{"formula": "Cd4ZnSe4Te", "sg": "C2, monoclinic", "xc": "PBEsol", "mean atomic volume [Å3/atom]": 28.1}
{"formula": "Ta6Nb", "sg": "R-3, rhombohedral", "xc": "r²SCAN", "mean atomic volume [Å3/atom]": 18.1}
{"formula": "Pb2SnMgTe4", "sg": "P-1, triclinic", "xc": "PBEsol", "mean atomic volume [Å3/atom]": 31.0}
{"formula": "MgLaCdIn", "sg": "F-43m, cubic", "xc": "r²SCAN", "mean atomic volume [Å3/atom]": 26.1}
{"formula": "AgAuAl", "sg": "Fmm2", "xc": "GAM", "remark": "doubtful: it relaxed to a cell whose proportions differ from the given one's by over 8%", "mean atomic volume [Å3/atom]": 17.2}
{"formula": "Lu4CO3", "sg": "Pm-3m, cubic", "xc": "MACE-MPA-0 (machine-learned potential)", "mean atomic volume [Å3/atom]": 13.5}
{"formula": "Ca2Pt2Cd", "sg": "Immm, orthorhombic", "xc": "r²SCAN", "mean atomic volume [Å3/atom]": 22.3}
{"formula": "Hf4Zr2MnZn5", "sg": "Cm, monoclinic", "xc": "SevenNet-0 (machine-learned potential)", "mean atomic volume [Å3/atom]": 17.9}
{"formula": "RuCo3Ni3Zn", "sg": "Fmm2, orthorhombic", "xc": "PBEsol", "mean atomic volume [Å3/atom]": 10.9}
{"formula": "MgCdHg4S6", "sg": "Cm, monoclinic", "xc": "LDA", "mean atomic volume [Å3/atom]": 24.3}
{"formula": "AuCu", "sg": "I41/amd, tetragonal", "xc": "r²SCAN+D3(BJ)-ATM", "mean atomic volume [Å3/atom]": 14.5, "experimental value": "AuCu (P4/mmm): volume = 14.39 Å³/atom (diffraction)"}
{"formula": "NbTeSe", "sg": "Cm, monoclinic", "xc": "rVV10", "mean atomic volume [Å3/atom]": 25.8}
{"formula": "KCO2H", "sg": "Cmcm, orthorhombic", "xc": "SevenNet-l3i5 (machine-learned potential)", "mean atomic volume [Å3/atom]": 14.8}
{"formula": "TiTaO4", "sg": "P2/c, monoclinic", "xc": "r²SCAN", "mean atomic volume [Å3/atom]": 11.2}
{"formula": "CdAlAsSe", "sg": "R3m, rhombohedral", "xc": "HSE12", "mean atomic volume [Å3/atom]": 25.3}
{"formula": "IrPdCoNiSi2", "sg": "Pmm2, orthorhombic", "xc": "HSE06", "mean atomic volume [Å3/atom]": 12.2}
{"formula": "Cd4MgS3Se2", "sg": "Cm, monoclinic", "xc": "PBEsol", "mean atomic volume [Å3/atom]": 25.7}
{"formula": "TaAu4", "sg": "I4/mmm, tetragonal", "xc": "LDA", "mean atomic volume [Å3/atom]": 16.6}
{"formula": "BeCdSn2P4", "sg": "I-4", "xc": "r²SCAN", "mean atomic volume [Å3/atom]": 22.5}
{"formula": "rock-salt LaS", "xc": "r²SCAN", "mean atomic volume [Å3/atom]": 25.5, "experimental value": "volume = 25.08 Å³/atom (diffraction)"}
{"formula": "MgZnC2N4", "sg": "I212121, orthorhombic", "xc": "PBEsol", "mean atomic volume [Å3/atom]": 13.5}
{"formula": "VMoN", "sg": "P4/nmm, tetragonal", "xc": "r²SCAN", "mean atomic volume [Å3/atom]": 11.1}
{"formula": "NaMg2AlSeS3", "sg": "Cm", "xc": "r²SCAN", "mean atomic volume [Å3/atom]": 23.6}
{"formula": "MgCdS2", "sg": "P-4m2, tetragonal", "xc": "PBEsol0", "mean atomic volume [Å3/atom]": 23.4}